Computed values

| formula | symmetry | case | theory | remark | result | measured |
|---|---|---|---|---|---|---|
| orthorhombic B4P3Sb | Amm2 | +1.5% strain along [001], no Poisson relaxation | HSE06 | - | theoretical E_g 0.98 eV | - |
| Zn3Pb3Se5Te | P3m1 | on the lattice of Zn3Hg3Se5Te | r2SCAN0 | - | theoretical E_g^dir 2.128 eV | - |
| monoclinic AuGeAs2 | C2/m | ε_biax = +3% in the (100) plane | MACE-MPA-0 (machine-learned potential) | - | volume 22.2 Å^3/atom | - |
| tetragonal YRu2GeSi | I4mm | - | HSE06 | without LO-TO splitting | highest Γ-point phonon frequency 404 cm^-1 | - |
| monoclinic Rb2CaCd2O4 (rubidium calcium cadmium oxide) | C2/m | - | r²SCAN | - | enthalpy of formation -1.67 eV/atom | - |
| Al2B2As3P | Pm | - | LDA | doubtful: it includes the strain energy of another functional's geometry | E_mix (ref. AlBP2 and AlBAs2, both Pmn21) 24.66 meV/atom | - |
| monoclinic ordered In0.75Ga0.25As0.25P0.25Sb0.5 | Cm | (001) in-plane biaxial strain of -1.5%, no out-of-plane cell relaxation | PET-OMAD-S (machine-learned potential) | - | energy difference ΔE with respect to the unstrained lattice 4.914 meV/atom; average in-plane stress (tensile positive) -1.882 GPa | - |
| Nb8MoW | P-1 | - | HSE06 | - | volume 17.3 Å^3/atom | - |
| tetragonal Mo2RuIr5Al4 intermetallic | I4/mmm | +0.8% strain applied along the [100] axis | PET-MAD-S 1.6 (machine-learned potential) | - | energy difference ΔE with respect to the unstrained lattice 0.824 meV/atom; uniaxial stress (tension positive) 2.359 GPa | - |
| tetragonal RbIn4I5 (rubidium indium iodide) | I4/m | (001) in-plane biaxial strain of +2.25%, no out-of-plane cell relaxation | PBE0+SOC | - | theoretical E_g^dir 3.148 eV; energy difference ΔE with respect to the unstrained lattice 4.383 meV/atom; average in-plane stress (tensile positive) 0.627 GPa | - |
| tetragonal B5N2P2As | I-4m2 | -3% strain applied along the [001] axis | r2SCAN50 | - | theoretical E_g^dir 3.369 eV | - |
| trigonal Ta2Nb2CN | P3m1 | ε_biax = +1% in the (11-20) plane | HSE06 | - | volume 13.8 Å^3/atom | - |
| Zr2AlC | R-3m | - | PBEsol | - | volume 16.9 Å^3/atom | - |
| ZrIr2Pd | P4/mmm | on the lattice of ZrIr2Ni | HSE12s | - | theoretical E_g 0.00 eV | - |
| cubic rhenium trioxide | Pm-3m | - | r2SCAN+D3(BJ)-ATM | - | DOS within ~0.2 eV of E_F 0.215 states/eV per atom; ⟨v_F⟩ 8.889 10⁵ m/s; free-carrier plasma energy averaged over all directions 5.878 eV; orientation-averaged ρλ product 12.98 10⁻¹⁶ Ω m² | plasma energy = 5.5 eV (by Drude analysis of optical data, on a bulk sample) |
| tetragonal InB4PAs4 | I-4 | - | r²SCAN | - | theoretical E_g 1.42 eV | - |
| rhombohedral HgInPTe | R3m | (10-10) in-plane biaxial strain of +3%, no out-of-plane cell relaxation | PET-MAD-S 1.6 (machine-learned potential) | - | energy difference ΔE with respect to the unstrained lattice 20.21 meV/atom; average in-plane stress (tensile positive) 3.351 GPa | - |
| trigonal YGaSe3 (yttrium gallium selenide) | P3m1 | - | r2SCAN+D3(BJ) | - | enthalpy of formation -1.39 eV/atom | - |
| monoclinic MgZn3Hg2S5Se | Cm | - | PBEsol | - | bulk modulus B_0 65 GPa | - |
| chalcopyrite magnesium germanium phosphide | - | applied [100]–[001] shear of +1.5% | r²SCAN | without LO-TO splitting | highest Γ-point phonon frequency 389 cm^-1 | - |
| orthorhombic BaScMg intermetallic | Imma | - | r²SCAN | - | intrinsic resistivity at 300 K 102.3 μΩ cm | - |
| cubic Mg3GaN (magnesium gallium nitride) | Pm-3m | - | r²SCAN | - | DOS within ~0.2 eV of E_F 0.284 states/eV per atom; free-carrier plasma energy averaged over all directions 5.013 eV; orientation-averaged ρλ product 15.09 10⁻¹⁶ Ω m² | - |
| orthorhombic AgZrZnSn intermetallic | Pmmm | - | PBEsol | - | DOS within ~0.2 eV of E_F 0.339 states/eV per atom; ⟨v_F⟩ 6.424 10⁵ m/s; shear modulus (VRH average) 55.44 GPa; Hill Young's modulus E_H 142.4 GPa; free-carrier plasma energy averaged over all directions 4.741 eV; orientation-averaged ρλ product 15.55 10⁻¹⁶ Ω m² | - |
| triclinic TaHfC (tantalum hafnium carbide) | P-1 | - | HSE06 | - | theoretical E_g 0.00 eV | - |
| rhombohedral Zn2TiSnO6 (zinc titanium tin oxide) | R3 | - | r²SCAN | - | minimum optical phonon frequency ω_min at the Γ point (imaginary modes negative) 99.56 cm^-1 | - |
| orthorhombic In3SbSe2 | Immm | P = 0.5 GPa | r²SCAN | without LO-TO splitting | highest Γ-point phonon frequency 163 cm^-1 | - |
| full-Heusler MnFe2Si | - | +0.75% strain applied along the [001] axis | AM05 | - | net magnetic moment μ 0.75 μ_B/atom | unstrained MnFe2Si (L2_1, Fm-3m): saturation moment per atom = 0.6 μB (5 K, bulk, prepared at 900 C) |
| LaSi2Al2 | I4/mmm | - | HISS | - | theoretical E_g 0.00 eV | - |
| tetragonal Ir2CuZn5 intermetallic | I4/mmm | - | r2SCAN+rVV10 | doubtful: the average over energy may be far from the value at the Fermi level itself, and can even change the other way | DOS within ~0.2 eV of E_F 0.352 states/eV per atom | - |
| tetragonal LaFeGe3 (lanthanum iron germanide) | I4mm | ε_biax = -0.75% in the (001) plane | HSE06 | - | minimum optical phonon frequency ω_min at the Γ point (imaginary modes negative) 102.6 cm^-1 | - |
| trigonal ordered Sc0.5Al0.5N | P3m1 | P = 10 GPa | PBE0 | - | theoretical E_g^dir 3.903 eV | - |
| Ga8SbP7 | F-43m | - | PBEsol | - | frequency of the highest optical mode at Γ in the computed cell 355.7 cm^-1; E_mix (ref. GaP and GaSb, both F-43m) 38.72 meV/atom | - |